Ga4PAs3 (space group Pmm2) by DFT-LDA -> energy of formation -0.35 eV per atom
LiFe6Ga4 (space group R-3m), -3% biaxial strain in the (0001) plane by GGA-PBEsol -> volume 12.1 Å³ per atom
Zn4Te3Se (space group P-43m) by Stillinger-Weber (force field) -> lowest optical phonon at the zone centre (negative if imaginary) 89.06 cm⁻¹
CuAu-ordered Ga2AsSb (space group P-4m2) by r²SCAN -> elastic constant C33 99.83 GPa, elastic constant C44 49.10 GPa, Poisson's ratio (Hill average) 0.234, Vickers hardness (empirical estimate) 6.001 GPa, longitudinal speed of sound in a polycrystal 4.592 km/s, transverse speed of sound in a polycrystal 2.707 km/s
copper aluminum ditelluride (space group Amm2) by PBE+D3(BJ) -> volume 23.9 Å³ per atom
Ti2CTe2 (space group I4/mmm), P = 6 GPa by PBE+D3(BJ) -> density 6.285 g/cm³, mean distance to the nearest neighbour 2.339 Å, mean distance from the Te site to its 5 nearest neighbours 2.929 Å
LaIrSi3 (space group I4mm), -1.5% biaxial strain in the (110) plane by r²SCAN -> density of states within about 0.2 eV of the Fermi level 0.306 states/eV per atom, energy relative to the unstrained cell 6.567 meV/atom, mean in-plane stress, positive in tension -3.842 GPa
Ge2SiC3 (space group Cm) by GGA-PBE (remark: doubtful: it includes the strain energy of another functional's geometry) -> energy of formation 0.46 eV per atom
RhCrGe (space group Ima2) by GGA-PBE -> largest spin moment on one atom 3.120 μB
Mn2SbPSe6 (space group R3), -2.4% biaxial strain in the (0001) plane by rVV10 -> net moment 0.80 μB per atom
D03 triiron aluminide by GGA-PBEsol -> lattice constant a 5.686 Å, density 7.028 g/cm³, mean distance to the nearest neighbour 2.462 Å [experiment: a = 5.792 Å (BiF3 type (D03)), density 6.72 g/cm³]
In2Ge2O7 (space group Fd-3m), +1% biaxial strain in the (001) plane by PET-OMat-S (machine-learned potential) -> energy relative to the unstrained cell 2.672 meV/atom, mean in-plane stress, positive in tension 3.826 GPa
NaAgCl2 (space group P4/mmm) by GGA-PBEsol -> energy of formation -1.13 eV per atom
Zr2PbBaO6 (space group Pmm2) by HSE06@PBE -> calculated smallest direct gap 5.063 eV
RuSnLaKO6 (space group F-43m) by MACE-MPA-0 (machine-learned potential) (remark: without LO-TO splitting) -> top optical phonon 763 cm⁻¹
Cd5Zn5S2Se8 (space group Cm) by PET-MAD-S 1.6 (machine-learned potential) -> energy of formation -0.82 eV per atom
Ga2In3As5 (space group I-4m2), -1.5% (100) biaxial strain by GGA-PBE -> energy relative to the unstrained cell 4.338 meV/atom, mean in-plane stress, positive in tension -1.688 GPa
ZrAl2PbO6 (space group R32) by SCAN -> hole mass (harmonic mean over directions) 1.252 m_e
NiCo5Nb2Ti2 (space group P4/mmm), uniaxial strain ∥ [110]: +1.5% by GGA-PBE -> density of states within about 0.2 eV of the Fermi level 1.089 states/eV per atom, spin polarisation near the Fermi level 13.75 %, largest spin moment on one atom 1.131 μB, energy relative to the unstrained cell 1.827 meV/atom, uniaxial stress, positive in tension 2.911 GPa
ZnSnSeTe (space group P4/mmm) by DFT-LDA -> energy of formation -0.24 eV per atom
Mg4TeSe3 (space group R3m), -3% biaxial strain in the (0001) plane, other dimensions held by GGA-PBE -> hole mass (harmonic mean over directions) 0.475 m_e, energy relative to the unstrained cell 16.55 meV/atom, mean in-plane stress, positive in tension -3.268 GPa
IrRu5 (space group R32) by MACE-MPA-0 (machine-learned potential) -> bulk modulus 377 GPa
wurtzite LiF (space group P63mc), +1% biaxial strain in the (0001) plane by PET-OMAD-S (machine-learned potential) -> volume 10.0 Å³ per atom [experiment: unstrained LiF (Fm-3m): volume 8.17 Å³/atom (diffraction)]
NbTaHf6C8 (space group C2/m), -4.5% (001) biaxial strain by GGA-PBEsol -> volume 11.2 Å³ per atom